Simulation summary

Task: estimate the DFT-LDA result for LaCuOSe (P4/nmm) (+3% biaxial strain in the (001) plane).
Answer: calculated band gap Eg 1.3 eV
In experiments on unstrained LaCuOSe (P4/nmm), the band gap is 2.82 eV.

Q: What does LDA+SOC give for a freestanding sheet of ordered Sn0.375Ge0.625S0.5Se0.5 (ε_biax = +2% in plane)?
A: The calculated band gap Eg is 0.8 eV.

Q: What does GW (G₀W₀@PBE) give for zinc blende hafnium(IV) carbide (F-43m, No. 216)?
A: The calculated band gap Eg is 0.6 eV.

Task: estimate the DFT (PBEsol) result for ordered Mg0.25Cd0.5Zn0.25Se (Amm2, No. 38) (uniaxial [100] strain of -3.6%).
Answer: calculated band gap Eg 0.8 eV

Task: estimate the PBE+D3(BJ) result for ordered W0.5Mo0.5Se1.5Te0.5 (P3m1, No. 156) (uniaxial [1-100] strain of -1.5%).
Answer: calculated band gap Eg 0.7 eV

Task: estimate the HSEsol result for GeBi3SbTe7 (P3m1).
Answer: calculated band gap Eg 0.6 eV

Q: What does HSE06 hybrid DFT give for Sn3Ge4SeTe6 (Cm, No. 8) (biaxially strained by -3% in the (001) plane)?
A: The calculated band gap Eg is 0.2 eV.

Q: What does PBE+D3(BJ) give for ordered Ge1.5Si1.5N4 (R-3m, No. 166)?
A: The calculated band gap Eg is 2.6 eV.

Q: What does rSCAN give for wurtzite MgTe (P63mc) (-1.2% biaxial strain in the (0001) plane)?
A: The calculated band gap Eg is 3.2 eV.
Measurements on unstrained MgTe (β, wurtzite, P63mc) find a band gap of 3.49 eV (direct).

Task: estimate the DFT (PBE) result for a freestanding sheet of PtS2 (platinum disulphide).
Answer: calculated band gap Eg 1.8 eV

Q: What does WC give for Ca4AsBiO (I4mm, No. 107)?
A: The calculated band gap Eg is 1.1 eV.

Task: estimate the r2SCAN meta-GGA result for Hf2ZrTiO8 (C222).
Answer: calculated band gap Eg 3.5 eV